First-principles data

At the DFT (PBEsol) level, monoclinic AlTi in C2/m shows a lattice parameter along the a axis of 9.995 Å, a b of 2.939 Å, a lattice constant c of 4.737 Å, a density of 3.913 g/cm3, a mean nearest-neighbour (NN) spacing of 2.739 Å and a β (conventional cell) of 114.1 °. As measured, AlTi (P4/mmm) has a density of 3.8 g/cm³ (stoichiometric binary).

According to PET-OMat-S (machine-learned potential), löllingite-type As2Ru has a cell volume per atom of 17.2 Å³ per atom. Experimentally, it has a volume of 16.61 Å³/atom (diffraction).